Calculated properties

Ti3Sn (Cmcm), +1% uniaxial strain along [010] | DFT (PBEsol) | electronic DOS in a window of about ±0.2 eV centered on the Fermi energy: 0.921 states/eV per atom | strain energy E_s: 0.443 meV per atom | uniaxial stress σ (positive in tension): 1.400 GPa
Hf4TiC5 (Immm), +1.6% biaxial strain in the (100) plane | r2SCAN meta-GGA | electronic DOS in a window of about ±0.2 eV centered on the Fermi energy: 0.126 states/eV per atom | strain energy E_s: 10.73 meV per atom | mean in-plane stress (negative in compression): 8.786 GPa
ordered Cd0.25Zn0.75Te (No. 156), -2.4% biaxial strain in the (0001) plane | CHGNet 0.3.0 (machine-learned potential) | strain energy E_s: 4.434 meV per atom | mean in-plane stress (negative in compression): -1.026 GPa
TaWSe2Te2 (No. 187), -2% uniaxial strain along [1-100] | optB88-vdW | volume per atom: 24.7 Å3/atom
niobium phosphide (NbP) (No. 225) | DFT (PBEsol) | volume per atom: 15.8 Å3/atom
ordered Ge0.25Si0.75O2 (No. 81), +2.4% biaxial strain in the (001) plane, other dimensions held | rigid-ion Morse (force field) (remark: doubtful) | strain energy E_s: 16.87 meV per atom | mean in-plane stress (negative in compression): 5.936 GPa
ordered In0.5Al0.5Sb (No. 115), at 2 GPa | DFT-LDA (remark: without LO-TO splitting) | top zone-centre optical mode: 328 cm⁻¹
Na6SnWO8 (P2), +2.4% biaxial strain in the (001) plane, other dimensions held | r2SCAN meta-GGA | calculated minimum vertical band gap: 2.966 eV
ordered In0.5Ga0.5Se0.25Te0.75 (No. 42) | r2SCAN meta-GGA (remark: doubtful: so small a gap may close between the k-points) | calculated band-gap energy: 0.06 eV
ordered NbS1.5Te0.5 (No. 156) | DFT-LDA | electronic DOS in a window of about ±0.2 eV centered on the Fermi energy: 0.945 states/eV per atom
ordered FeGa1.5Al1.5 (No. 10), +1% biaxial strain in the (001) plane | DFT (PBE) (remark: doubtful) | electron effective mass: 0.98 m₀
Cs2PbSnBr6 (No. 225), -0.8% uniaxial strain along [001] | revTPSS (remark: doubtful: the result may have an error that comes from the set-up or the analysis) | electron effective mass: 0.18 m₀
ordered Mg0.5Cd0.25Zn0.25Se (No. 123), -0.75% biaxial strain in the (110) plane | r2SCAN meta-GGA | strain component in the direction normal to (110): 0.517 %
beta-silicon nitride (No. 176), +0.75% biaxial strain in the (0001) plane | DFT (PBE) | hole effective mass (harmonic mean over directions): 1.084 m₀ | strain energy E_s: 1.911 meV per atom | mean in-plane stress (negative in compression): 4.005 GPa
cubic rubidium sulfide | PBE+D2 (remark: without LO-TO splitting) | top zone-centre optical mode: 170 cm⁻¹
TiBiAl2O6 (No. 155) | DFT (PBEsol) | crystal density: 6.717 g cm⁻³ | average distance from each atom to its closest neighbor: 1.946 Å | a-axis lattice constant: 5.215 Å | c lattice constant: 12.81 Å | mean distance between the titanium site and the 12 closest atoms: 2.619 Å
ordered W0.5Mo0.5SSe (No. 156), +0.75% biaxial strain in the (0001) plane | r2SCAN+rVV10 | calculated band-gap energy: 0.71 eV [experiment: W0.5Mo0.5SSe (alloy, P63/mmc): optical gap = 1.74 eV (nanostructure, UV-Vis absorbance)]
rutile nickel fluoride, -1.6% biaxial strain in the (001) plane | DFT (PBEsol) | electron effective mass: 2.14 m₀
LiCdPtSn (F-43m) | DFT (PBEsol) | lowest zone-centre optic mode frequency (negative when imaginary): 112.2 cm⁻¹
ordered Cd0.5Zn0.5S0.75Se0.25 (No. 156) | DFT (PBEsol) | stiffness matrix element C13: 45.09 GPa | stiffness matrix element C33: 122.5 GPa | stiffness matrix element C44: 16.48 GPa | Poisson's ratio (Hill): 0.352 | longitudinal wave velocity of the polycrystalline aggregate: 4.369 km/s | shear sound speed (polycrystalline): 2.088 km/s
TiWCo4 (F-43m) | DFT (PBEsol) | electronic DOS in a window of about ±0.2 eV centered on the Fermi energy: 1.587 states/eV per atom | DOS spin polarization near E_F: -16.60 % | max. atomic spin moment m_s: 0.424 Bohr magnetons
AlB2N2P (No. 8), -0.5% biaxial strain in the (001) plane | r2SCAN+D3(BJ) | calculated band-gap energy: 0.27 eV
MoPI (No. 187) | DFT-LDA | total magnetic moment per atom: 0.33 μB/atom
NiTi2S2Se2 (No. 8), -3% uniaxial strain along [100] | GFN1-xTB (tight binding) (remark: doubtful: it relaxed to a cell whose proportions differ from the given one's by over 8%) | volume per atom: 17.5 Å3/atom